1. rhombohedral MgZn6Te7 [R3m, No. 160], neutral Te monovacancy (site 3 of 7), 42-atom supercell: ωB97X theoretical widest band gap in the vicinity of the Fermi level 5.886 eV, theoretical energy gap between occupied and unoccupied states 5.886 eV
2. tetragonal Ga2S2Te [I41md, No. 109], W replacing Ga, 1 out of 16: DD-RSH-CAM theoretical widest band gap in the vicinity of the Fermi level 1.633 eV, theoretical energy gap between occupied and unoccupied states 1.633 eV
3. tetragonal Ba3SiO5 [I4/mcm, No. 140]: PBE0 theoretical widest band gap in the vicinity of the Fermi level 5.760 eV, theoretical energy gap between occupied and unoccupied states 5.760 eV
4. NiBi2F8, sheet: HSE06 theoretical widest band gap in the vicinity of the Fermi level 5.238 eV, theoretical energy gap between occupied and unoccupied states 5.238 eV, largest local spin magnetic moment μ_spin 1.797 μB
5. orthorhombic Cs2CoSiO4 [Cmc21, No. 36]: HISS theoretical widest band gap in the vicinity of the Fermi level 5.370 eV, theoretical energy gap between occupied and unoccupied states 5.370 eV, largest local spin magnetic moment μ_spin 2.595 μB
6. monoclinic Ga5Al3Sb8 [Pm, No. 6], B replacing Al (site 2 of 2), 1 out of 6: LDA theoretical widest band gap in the vicinity of the Fermi level 0.394 eV, theoretical energy gap between occupied and unoccupied states 0.394 eV
7. monoclinic SnPt3S4Se4 [Cm, No. 8], neutral S-on-Pt antisite (next to 3 S and 3 Se), 36-atom supercell: HSEsol theoretical widest band gap in the vicinity of the Fermi level 0.712 eV, theoretical energy gap between occupied and unoccupied states 0.712 eV
8. triclinic Sb2VO5 [P-1, No. 2]: HSE06 (remark: doubtful) theoretical widest band gap in the vicinity of the Fermi level 3.204 eV
9. sodalite-type Ca4Al6O13: DD-r2SCANH theoretical widest band gap in the vicinity of the Fermi level 7.656 eV, theoretical energy gap between occupied and unoccupied states 7.656 eV
10. monoclinic In2AlAsSb2 [Pm, No. 6], neutral In monovacancy (site 2 of 4), 24-atom supercell: HSE06 theoretical widest band gap in the vicinity of the Fermi level 0.221 eV, theoretical energy gap between occupied and unoccupied states 0.000 eV
11. orthorhombic H2NiC2N4 [Pnnm, No. 58], Ga replacing Ni, 1 out of 4: TPSS theoretical widest band gap in the vicinity of the Fermi level 1.227 eV, theoretical energy gap between occupied and unoccupied states 0.000 eV
12. stannite Cu2ZnSiTe4: MS-PBEl theoretical widest band gap in the vicinity of the Fermi level 0.434 eV, theoretical energy gap between occupied and unoccupied states 0.434 eV [measured: band gap = 1.47 eV (stannite, 300 K, direct)]
13. orthorhombic Al3BP2As2 [Pmm2, No. 25], neutral B monovacancy, 72-atom supercell: HSE06 theoretical widest band gap in the vicinity of the Fermi level 0.969 eV, theoretical energy gap between occupied and unoccupied states 0.000 eV
14. trigonal Na2ThP2 [P-3m1, No. 164], Si replacing P, 1 out of 18: LDA theoretical widest band gap in the vicinity of the Fermi level 0.944 eV, theoretical energy gap between occupied and unoccupied states 0.000 eV
15. YH6Cu3O6Cl3 [P-3m1]: HSE06 (remark: not the ground state; doubtful) theoretical widest band gap in the vicinity of the Fermi level 3.700 eV
16. rhombohedral SnGeBi2Te5 [R3m, No. 160], S replacing Te (next to 6 Bi), 1 out of 20: HISS theoretical widest band gap in the vicinity of the Fermi level 0.327 eV, theoretical energy gap between occupied and unoccupied states 0.327 eV
17. monoclinic HfS3 [P21/m, No. 11], Nb replacing Hf, 1 out of 12: rVV10 theoretical widest band gap in the vicinity of the Fermi level 0.901 eV, theoretical energy gap between occupied and unoccupied states 0.000 eV [measured: undoped HfS3 (ZrSe3 type, P21/m): optical gap = 1.95 eV (diffuse reflectance spectroscopy)]
18. trigonal Cd6Zn2SSe7 [P3m1, No. 156], neutral S-on-Se antisite (site 1 of 7), 48-atom supercell: HISS+SOC theoretical widest band gap in the vicinity of the Fermi level 1.834 eV, theoretical energy gap between occupied and unoccupied states 1.834 eV
19. trigonal B3Sb2As [P3m1, No. 156], C replacing Sb (site 1 of 2), with 12.5% carbon: PBEsol theoretical widest band gap in the vicinity of the Fermi level 0.348 eV, theoretical energy gap between occupied and unoccupied states 0.000 eV
20. chalcopyrite AgAlTe2: optB86b-vdW theoretical widest band gap in the vicinity of the Fermi level 1.124 eV, theoretical energy gap between occupied and unoccupied states 1.124 eV [measured: band gap = 2.27 eV (300 K, room-temperature measurement quoted from Tell et al.)]
21. rhombohedral In6GaN7 [R-3, No. 148], O replacing N (next to 6 In), with 14.3% oxygen: HSE06 theoretical widest band gap in the vicinity of the Fermi level 0.518 eV, theoretical energy gap between occupied and unoccupied states 0.000 eV
22. In4Ga2Se5S [P3m1], neutral In vacancy (site 3 of 4), 36-atom cell: HSE06+D3(BJ) theoretical widest band gap in the vicinity of the Fermi level 0.352 eV, theoretical energy gap between occupied and unoccupied states 0.000 eV
23. rhombohedral Ga3Al5P7As [R3m, No. 160], neutral Ga self-interstitial, 48-atom supercell: HSE06 theoretical widest band gap in the vicinity of the Fermi level 1.526 eV, theoretical energy gap between occupied and unoccupied states 0.000 eV, largest local spin magnetic moment μ_spin 0.056 μB
24. tetragonal CsNa2SbSe4 [I-42m, No. 121], neutral Cs monovacancy, 32-atom supercell: HSE06 theoretical widest band gap in the vicinity of the Fermi level 2.359 eV, theoretical energy gap between occupied and unoccupied states 0.000 eV, largest local spin magnetic moment μ_spin 0.118 μB